Formula; Space group; System; Theory; Remark; Volume [Å³ per atom]; lab value
NiAs-type SnCu; #194; -1% equibiaxial strain in (0001); r²SCAN; -; 18.4; unstrained SnCu (P63/mmc): volume 19.33 Å³/atom (diffraction)
monoclinic Nb2Ta; #12; [100] axis strained uniaxially by +1.5%; LDA; -; 17.2; -
triclinic InPO2S2; #1; -; PBEsol; -; 21.1; -
orthorhombic TiMo; #38; -; SevenNet-0 (machine-learned potential); -; 16.1; -
tetragonal TiAu4Al3; #123; -; PBEsol; -; 16.1; -
Ba4H4ICl3; I4mm; -; PBEsol; -; 23.7; -
LuZr3N4; Pm-3m; -; LDA; -; 11.7; -
Hg3SeTe2; C2; -; HSE06; -; 32.4; -
rhombohedral RuCo2Ni2; #166; -0.8% equibiaxial strain in (0001); MACE-MPA-0 (machine-learned potential); -; 11.7; -
rhombohedral Hf3N4; #166; -; LDA; -; 11.4; Hf3N4 (I-43d): volume 10.75 Å³/atom (diffraction)
spinel CdAl2O4; #227; -; mBEEF; -; 10.5; -
half-Heusler TiPtGe; -; -1.5% equibiaxial strain in (110); PET-MAD-S 1.6 (machine-learned potential); -; 17.2; -
tetragonal V5Mo2; #139; at p = 10 GPa; PET-OMAD-S (machine-learned potential); -; 12.9; -
orthorhombic Hf2PtAl3; #65; -; TM; -; 16.9; -
tetragonal LaLi5F8; #119; -; PBEsol; -; 10.9; -
tetragonal Cu3Si; #123; -; PBEsol; -; 11.8; -
CuAu-ordered GaAs0.5P0.5; -; -; PET-OMAD-S (machine-learned potential); -; 21.4; -
Zr2AgCu; P4mm; -; MS-PBEl; -; 18.7; -
orthorhombic Mg4SnSe5; #71; -; PET-OMAD-S (machine-learned potential); -; 21.6; -
hexagonal Sn2S; #194; -; HSE06; -; 24.2; -
cubic ScCu5; #216; -; r²SCAN; -; 13.2; -
orthorhombic AgSn2Te3; #71; [010] axis strained uniaxially by +2%; PBEsol; -; 28.4; -
tetragonal MnMoCo2; #123; -; r²SCAN; doubtful; 12.4; -
tetragonal Zr2NbAuN; #123; -; MACE-MPA-0 (machine-learned potential); -; 16.7; -